Relaxed structures from a DFT study of Sr on Sb's site in Sb2Te3 (R-3m)

They can include metastable forms and reference structures, such as a clean host or a free molecule. Learned potentials proposed many of the starting structures, and made any amorphous part.

A periodic cell (Sb19SrTe30, charge -1), relaxed in r2SCAN+rVV10:
50
Lattice="10.7161 -3.7122 0 -4.2864 2.4748 -10.3073 0 14.8487 0" pbc="T T T"
Te -0.007 9.895 -10.302
Sb -2.174 8.644 -8.384
Sb 2.12 8.685 -8.376
Sb 6.427 8.651 -8.366
Sr 2.153 1.24 -8.337
Sb 6.448 1.175 -8.255
Sb 4.26 4.949 -8.329
Sb 0.026 4.979 -8.295
Sb -0.045 12.387 -8.285
Sb 4.311 12.381 -8.297
Sb -2.121 16.058 -8.314
Te -0.058 7.489 -6.659
Te 4.275 7.454 -6.693
Te -2.205 11.108 -6.653
Te 6.402 11.105 -6.651
Te -2.1 3.721 -6.566
Te 6.402 3.729 -6.63
Te 2.119 11.162 -6.631
Te 4.453 -0.082 -6.51
Te 2.116 3.961 -6.549
Te -0.183 14.769 -6.545
Te 6.481 -1.26 -3.718
Te 0.009 2.457 -3.722
Te 4.318 2.451 -3.663
Te 8.59 2.465 -3.706
Te 6.444 6.146 -3.711
Te 2.184 6.24 -3.671
Te 0.018 9.906 -3.659
Te 4.306 9.906 -3.686
Te 8.581 9.865 -3.687
Te 2.16 13.59 -3.707
Sb 8.576 -2.471 -1.991
Sb 2.113 1.249 -1.995
Sb 6.448 1.233 -1.981
Sb 8.56 4.95 -1.999
Sb 0.023 4.971 -2.009
Sb 4.276 4.952 -1.957
Sb 6.443 8.638 -2.009
Sb 2.14 8.661 -1.953
Sb -0.007 12.395 -1.969
Sb 4.295 12.373 -2.009
Te 6.435 11.072 -0.075
Te 0.003 0.015 -0.001
Te 4.237 0.037 -0.04
Te 8.638 0.03 -0.049
Te 2.128 3.726 -0.045
Te 6.427 3.714 -0.018
Te -0.007 7.427 -0.045
Te 8.563 7.417 -0.013
Te 2.155 11.171 -0.002

A periodic cell (Sb37SrTe57, charge -1), relaxed in r2SCAN+rVV10:
95
Lattice="-4.2864 9.8991 -10.3073 -15.0026 3.7122 0 -4.2864 12.3739 10.3073" pbc="T T T"
Sb -17.155 12.373 -8.32
Sb -12.858 12.369 -8.326
Sb -8.581 12.382 -8.321
Te -4.296 7.425 -6.616
Te -15.006 11.148 -6.615
Te -10.72 11.148 -6.613
Te -6.438 11.135 -6.617
Te -17.16 14.843 -6.614
Te -12.891 14.816 -6.616
Te -8.578 14.853 -6.586
Te -10.71 6.194 -3.668
Te -6.429 6.189 -3.672
Te -17.142 9.914 -3.661
Te -12.858 9.908 -3.655
Te -8.571 9.899 -3.674
Te -4.283 9.904 -3.652
Te -15.008 13.614 -3.653
Te -10.74 13.623 -3.688
Te -6.413 13.613 -3.673
Te -8.561 17.321 -3.678
Te -17.142 17.316 -3.647
Te -12.887 17.308 -3.643
Sb -4.286 4.94 -1.992
Sb -12.86 4.953 -1.978
Sb -8.563 4.953 -1.966
Sb -10.706 8.675 -1.965
Sb -12.851 12.38 -1.951
Sb -8.582 12.392 -2
Sb -14.978 16.097 -1.957
Sb -10.723 16.076 -1.954
Sb -6.429 16.082 -1.963
Sb -12.868 19.788 -1.973
Sb -8.583 19.795 -1.986
Sb -15.007 8.676 -1.938
Sb -6.416 8.673 -1.942
Sb -17.142 12.389 -1.939
Sb -19.277 16.082 -1.939
Sb -17.13 19.791 -1.937
Te -10.72 3.708 0.005
Te -6.431 3.7 -0.002
Te -2.147 3.708 0.008
Te -12.858 7.425 0.011
Te -8.577 7.417 0.021
Te -4.296 7.37 -0.027
Te -10.717 11.143 0.002
Te -15.009 11.163 0.036
Te -6.479 11.16 -0.025
Te -12.839 14.848 0.021
Te -17.116 14.873 -0.003
Te -8.567 14.858 -0.008
Te -19.283 18.56 0.033
Te -14.975 18.563 0.034
Te -10.72 18.562 0.004
Te -21.427 22.274 0.009
Te -17.139 22.271 0.01
Te -12.847 22.283 0.004
Te -8.572 22.263 -0.002
Sb -15.012 6.172 1.979
Sb -10.728 6.176 1.981
Sb -12.85 9.896 1.97
Sb -8.572 9.859 2.048
Sr -4.289 9.897 2.026
Sb -10.693 13.607 1.984
Sb -12.879 17.305 1.988
Sb -8.59 17.324 1.977
Sb -14.992 21.037 1.987
Sb -10.725 21.027 1.986
Sb -19.292 21.053 1.985
Sb -6.462 6.198 2.052
Sb -17.113 9.914 2.053
Sb -14.998 13.572 2.062
Sb -6.401 13.63 2.052
Sb -17.175 17.342 2.051
Te -14.982 8.623 3.686
Te -10.758 8.654 3.688
Te -12.804 12.373 3.694
Te -8.561 12.357 3.719
Te -15.005 16.087 3.73
Te -10.708 16.079 3.692
Te -6.454 16.126 3.689
Te -17.12 19.847 3.693
Te -12.855 19.797 3.694
Te -6.617 8.55 3.794
Te -16.96 12.271 3.811
Te -19.288 16.301 3.801
Te -10.715 11.124 6.641
Te -6.419 11.132 6.626
Te -17.139 14.846 6.619
Te -12.849 14.847 6.636
Te -8.567 14.832 6.618
Te -14.943 11.102 6.674
Te -19.284 18.628 6.674
Sb -14.993 13.603 8.333
Sb -10.703 13.623 8.338
Sb -6.432 13.624 8.346

A periodic cell (Sb19SrTe30, charge -1), relaxed in HSE06:
50
Lattice="10.7161 -3.7122 0 -4.2864 2.4748 -10.3073 0 14.8487 0" pbc="T T T"
Sb -2.174 8.639 -8.397
Sb 6.424 8.647 -8.375
Sb 2.125 8.683 -8.387
Sr 2.155 1.237 -8.341
Sb 6.455 1.169 -8.258
Sb 0.028 4.979 -8.298
Sb 4.265 4.956 -8.331
Sb -0.046 12.382 -8.29
Sb 4.322 12.374 -8.303
Sb -2.121 16.047 -8.322
Te 6.4 3.723 -6.666
Te -0.054 7.492 -6.69
Te 4.28 7.454 -6.716
Te -2.197 11.107 -6.689
Te 6.406 11.096 -6.682
Te 2.124 11.155 -6.666
Te -2.098 3.722 -6.615
Te 2.125 3.989 -6.586
Te -0.216 14.74 -6.576
Te 4.494 -0.11 -6.543
Te 6.483 -1.263 -3.661
Te 0.004 2.461 -3.69
Te 8.583 2.469 -3.668
Te 6.438 6.145 -3.675
Te 2.152 13.596 -3.666
Te 4.308 2.458 -3.643
Te 2.187 6.254 -3.64
Te 0.012 9.911 -3.638
Te 4.299 9.908 -3.649
Te 8.578 9.875 -3.641
Sb 8.577 -2.467 -1.971
Sb 6.442 1.237 -1.975
Sb 2.117 1.257 -1.992
Sb 0.028 4.973 -2.002
Sb 8.558 4.958 -1.996
Sb 6.44 8.643 -2.006
Sb 2.124 8.663 -1.951
Sb -0.007 12.394 -1.962
Sb 4.294 12.374 -1.998
Sb 4.267 4.949 -1.947
Te 8.637 0.033 -0.053
Te -0.006 7.429 -0.051
Te 6.434 11.074 -0.072
Te 0.005 0.014 -0.003
Te 4.241 0.037 -0.035
Te 2.127 3.724 -0.048
Te 6.426 3.714 -0.021
Te 4.276 7.416 -0.003
Te 8.562 7.418 -0.018
Te 2.157 11.171 -0.003

A periodic cell (Sb19SrTe30, net moment 1 μB), relaxed in HSE06:
50
Lattice="10.7161 -3.7122 0 -4.2864 2.4748 -10.3073 0 14.8487 0" pbc="T T T"
Te -2.136 13.65 -10.302
Sb -2.189 8.641 -8.394
Sb 6.406 8.643 -8.368
Sb 2.109 8.677 -8.383
Sr 2.156 1.232 -8.339
Sb 0.015 4.985 -8.292
Sb 4.245 4.957 -8.307
Sb -0.062 12.369 -8.272
Sb 4.317 12.359 -8.295
Sb -2.129 16.046 -8.306
Sb 6.444 1.164 -8.229
Te -0.067 7.5 -6.682
Te 4.269 7.464 -6.698
Te -2.211 11.111 -6.668
Te 6.403 11.083 -6.665
Te 2.119 11.163 -6.655
Te -2.097 3.719 -6.596
Te 6.397 3.729 -6.646
Te 2.108 3.999 -6.575
Te -0.211 14.727 -6.564
Te 4.493 -0.129 -6.534
Te 6.477 -1.269 -3.671
Te -0.001 2.463 -3.698
Te 4.297 2.46 -3.66
Te 8.577 2.463 -3.689
Te 6.429 6.137 -3.713
Te 2.172 6.264 -3.651
Te 0.01 9.911 -3.65
Te 4.294 9.919 -3.674
Te 8.584 9.872 -3.657
Te 2.157 13.595 -3.676
Sb 8.582 -2.469 -1.974
Sb 6.447 1.236 -1.989
Sb 2.12 1.252 -2.011
Sb 4.261 4.95 -1.957
Sb 0.023 4.971 -2.012
Sb 8.549 4.959 -2.029
Sb 6.434 8.639 -2.046
Sb 2.122 8.668 -1.958
Sb 0.003 12.401 -1.957
Sb 4.306 12.378 -1.995
Te 8.64 0.043 -0.056
Te 2.123 3.737 -0.056
Te -0.008 7.436 -0.063
Te 6.442 11.057 -0.083
Te 0.01 0.02 0.001
Te 4.234 0.04 -0.032
Te 6.417 3.713 -0.023
Te 4.276 7.413 -0.01
Te 8.556 7.414 -0.028

A periodic cell (Sb19SrTe30, charge -1), relaxed in DD-RSH-CAM:
50
Lattice="10.7161 -3.7122 0 -4.2864 2.4748 -10.3073 0 14.8487 0" pbc="T T T"
Sb -2.176 8.641 -8.39
Sb 6.424 8.647 -8.368
Sb 2.125 8.683 -8.379
Sr 2.155 1.239 -8.338
Sb 0.028 4.977 -8.291
Sb 4.264 4.954 -8.326
Sb -0.044 12.384 -8.282
Sb 4.318 12.377 -8.295
Sb -2.121 16.052 -8.315
Sb 6.451 1.172 -8.25
Te -0.057 7.494 -6.66
Te 4.276 7.453 -6.687
Te -2.2 11.105 -6.656
Te 6.404 11.097 -6.652
Te -2.1 3.721 -6.578
Te 6.4 3.726 -6.632
Te 2.123 3.968 -6.558
Te 2.122 11.154 -6.631
Te -0.195 14.758 -6.554
Te 4.471 -0.095 -6.515
Te 6.487 -1.264 -3.698
Te 0.009 2.459 -3.72
Te 4.312 2.457 -3.672
Te 8.585 2.467 -3.701
Te 6.439 6.145 -3.708
Te 2.185 6.254 -3.669
Te 0.014 9.912 -3.668
Te 4.301 9.907 -3.682
Te 8.578 9.871 -3.675
Te 2.156 13.595 -3.702
Sb 8.578 -2.469 -1.981
Sb 6.443 1.234 -1.981
Sb 2.12 1.254 -1.998
Sb 4.267 4.949 -1.955
Sb 0.027 4.972 -2.008
Sb 8.56 4.956 -2.003
Sb 6.44 8.643 -2.011
Sb 2.127 8.663 -1.957
Sb -0.007 12.394 -1.969
Sb 4.294 12.375 -2.006
Te 8.633 0.03 -0.05
Te 6.435 11.079 -0.072
Te 0.006 0.014 -0.001
Te 4.244 0.033 -0.034
Te 2.127 3.722 -0.044
Te 6.426 3.713 -0.021
Te -0.008 7.429 -0.049
Te 4.277 7.42 0.001
Te 8.562 7.419 -0.015
Te 2.156 11.169 -0.002

A periodic cell (Sb19SrTe30, net moment 1 μB), relaxed in DD-RSH-CAM:
50
Lattice="10.7161 -3.7122 0 -4.2864 2.4748 -10.3073 0 14.8487 0" pbc="T T T"
Te -4.276 2.495 -10.305
Te -2.136 13.649 -10.302
Sb -2.19 8.644 -8.387
Sb 6.406 8.643 -8.361
Sb 2.108 8.678 -8.375
Sr 2.155 1.234 -8.335
Sb 0.015 4.984 -8.285
Sb 4.245 4.954 -8.302
Sb -0.06 12.371 -8.266
Sb 4.313 12.363 -8.288
Sb -2.128 16.05 -8.3
Sb 6.44 1.168 -8.223
Te -0.069 7.501 -6.652
Te 4.264 7.463 -6.671
Te -2.099 3.717 -6.561
Te 6.397 3.731 -6.614
Te -2.214 11.11 -6.637
Te 6.402 11.084 -6.636
Te 2.118 11.162 -6.623
Te 4.469 -0.113 -6.507
Te 2.105 3.979 -6.548
Te -0.191 14.744 -6.543
Te 6.481 -1.27 -3.705
Te 0.004 2.461 -3.728
Te 4.301 2.457 -3.688
Te 8.58 2.46 -3.721
Te 6.429 6.135 -3.744
Te 2.171 6.263 -3.679
Te 0.011 9.912 -3.679
Te 4.294 9.92 -3.704
Te 8.585 9.87 -3.688
Te 2.16 13.593 -3.709
Sb 6.434 8.638 -2.051
Sb 8.584 -2.471 -1.983
Sb 2.122 1.248 -2.016
Sb 6.448 1.234 -1.995
Sb 4.261 4.95 -1.964
Sb 0.022 4.97 -2.017
Sb 8.551 4.956 -2.035
Sb 2.125 8.669 -1.964
Sb 0.003 12.4 -1.964
Sb 4.307 12.378 -2.004
Te 8.635 0.04 -0.053
Te 2.122 3.734 -0.052
Te -0.011 7.436 -0.06
Te 6.444 11.061 -0.085
Te 4.238 0.037 -0.033
Te 6.417 3.712 -0.023
Te 4.276 7.418 -0.007
Te 8.555 7.416 -0.026
